DFT results

CHGNet 0.3.0 (machine-learned potential) gives monoclinic KLaCrO3 (space group C2) (+0.8% biaxial strain in the (001) plane) a mean atomic volume of 15.7 Å^3/atom. SevenNet-l3i5 (machine-learned potential) gives tetragonal AgIn3 (space group I4/mmm) a mean atomic volume of 24.6 Å^3/atom. PBE+D3(BJ) predicts that trigonal HfSnS2Se2 (space group P3m1) has a mean atomic volume of 23.7 Å^3/atom. DFT (PBEsol) predicts that monoclinic WMo3N4 (space group P2/m) (-1% uniaxial strain along [010]) has a mean atomic volume of 9.8 Å^3/atom. DFT (PBEsol) gives hexagonal Co8SiGe3 (space group P-6m2) (at 7.5 GPa) a mean atomic volume of 10.6 Å^3/atom. DFT (PBEsol) gives monoclinic GaAl5P6 (space group Pm) a mean atomic volume of 20.4 Å^3/atom. DFT (PBEsol) gives titania-II (-1% uniaxial strain along [010]) a mean atomic volume of 10.1 Å^3/atom. In experiments on unstrained TiO2 (P42/mnm), the volume is 10.38 Å³/atom (diffraction). DFT (PBE) predicts that kesterite Cu2ZnSnSe4 (space group I-4) (-4.5% uniaxial strain along [001]) has a mean atomic volume of 23.7 Å^3/atom. As measured, unstrained Cu2ZnSnSe4 (I-42m) has a volume of 22.93 Å³/atom (diffraction). MACE-MPA-0+D3(BJ) (machine-learned potential) gives rhombohedral AlB5N6 (space group R32) (-1.6% uniaxial strain along [11-20]) (remark: doubtful: it relaxed to a cell whose proportions differ from the given one's by over 8%) a mean atomic volume of 10.6 Å^3/atom. r²SCAN+D3(BJ) gives rhombohedral TlGaSeTe (space group R3m) a mean atomic volume of 30.1 Å^3/atom. rSCAN gives alpha-LiAlO2 (space group R-3m) (+1.2% biaxial strain in the (0001) plane) a mean atomic volume of 8.1 Å^3/atom. When unstrained LiAlO2 (P41212) is measured, the volume is 10.52 Å³/atom (diffraction). RPBE gives cubic In4SbAs3 (space group P-43m) (+3% biaxial strain in the (001) plane) a mean atomic volume of 33.9 Å^3/atom. EAM (force field) predicts that TiAl2 (space group Cmmm) (+2% uniaxial strain along [010]) has a mean atomic volume of 16.7 Å^3/atom. Experiment gives unstrained TiAl2 (Cmmm) a volume of 16.09 Å³/atom (diffraction). PET-MAD-S 1.6 (machine-learned potential) gives trigonal InGaAlSb3 (space group P3m1) a mean atomic volume of 31.1 Å^3/atom. CHGNet 0.3.0 (machine-learned potential) predicts that tetragonal CuVOTe (space group P4/nmm) has a mean atomic volume of 16.7 Å^3/atom. SevenNet-0 (machine-learned potential) gives rhombohedral YSc4N5 (space group R-3m) a mean atomic volume of 12.2 Å^3/atom. DFT (PBE) predicts that hexagonal AgIn (space group P-6m2) (+1.5% biaxial strain in the (0001) plane) has a mean atomic volume of 21.8 Å^3/atom. DFT (r2SCAN) gives orthorhombic PbSi3C2Ge2 (space group Cmm2) (-3% uniaxial strain along [001]) a mean atomic volume of 16.6 Å^3/atom. DFT (PBE) gives tetragonal Zr3Nb2C5 (space group I4/mmm) (at 20 GPa) a mean atomic volume of 11.5 Å^3/atom. DFT (PBE) predicts that cubic barium titanium oxide (space group Pm-3m) (-1% biaxial strain in the (001) plane) has a mean atomic volume of 13.0 Å^3/atom. In the lab, unstrained BaTiO3 (Pm-3m) shows a volume of 12.86 Å³/atom (diffraction). DFT (PBE) gives tetragonal Fe2CoNi (space group P4/mmm) (+1% biaxial strain in the (001) plane) a mean atomic volume of 11.6 Å^3/atom. MACE-MPA-0 (machine-learned potential) gives tetragonal CaPbTi2O6 (space group P4mm) (at 7.5 GPa) a mean atomic volume of 11.8 Å^3/atom. rev-vdW-DF2 predicts that GeF2 (space group P212121) (-3% biaxial strain in the (100) plane) has a mean atomic volume of 15.7 Å^3/atom. Experiment gives unstrained GeF2 (P212121) a volume of 16.73 Å³/atom (diffraction). PET-OMAD-S (machine-learned potential) gives tetragonal Hf3TiO8 (space group I-42m) a mean atomic volume of 10.7 Å^3/atom.